DFT results

zircon-type CeSiO4
functional: hybrid DFT (HSE06)
E_f: -3.2 eV atom⁻¹
experiment: formation enthalpy = -1972 kJ/mol (powder, 298 K, oxide melt solution calorimetry)

paraelectric LiNbO3 (R-3c)
functional: r²SCAN+rVV10
m*_DOS,e: 2.51 m_e
density of states effective mass of holes m_dh: 7.42 m_e
minimum CB to CB+1 separation ΔE_min around the CBM: 0.00 eV
effective electron mass m_n* in the direction of lowest mass: 0.51 m_e
maximum directional electron effective mass: 0.76 m_e
energy separation between the CBM and the opposite-spin conduction band edge: 0.00 eV

Sc4As3Te (Cmmm)
functional: r²SCAN+rVV10
bulk elastic modulus: 88 GPa

MgGeO3 (R3c)
functional: DFT (r2SCAN)
bulk elastic modulus: 206 GPa
experiment: bulk modulus = 213 GPa (powder, X-ray diffraction in a diamond-anvil cell to 10 GPa)

Li2Ag5Cd (Pbam)
functional: DFT (r2SCAN)
density: 8.15 g cm⁻³
energy relative to the most stable decomposition products: 8 meV per atom
atomisation energy per atom: 2.46 eV atom⁻¹
DOS at the Fermi level: 0.28 per eV per atom

Ti2CdN (P63/mmc)
functional: DFT (r2SCAN)
bulk elastic modulus: 142 GPa

zircon-type LuVO4 (I41/amd)
functional: hybrid DFT (HSE06)
net magnetization: 0.0 Bohr magnetons per atom

Sc3Ge4 (Cmcm), (0 1 0) facet
functional: DFT (r2SCAN)
remark: on (010), N next to Sc, H to Ge
r2SCAN energy of NH3 fragments coadsorbed on neighboring sites: -1.12 eV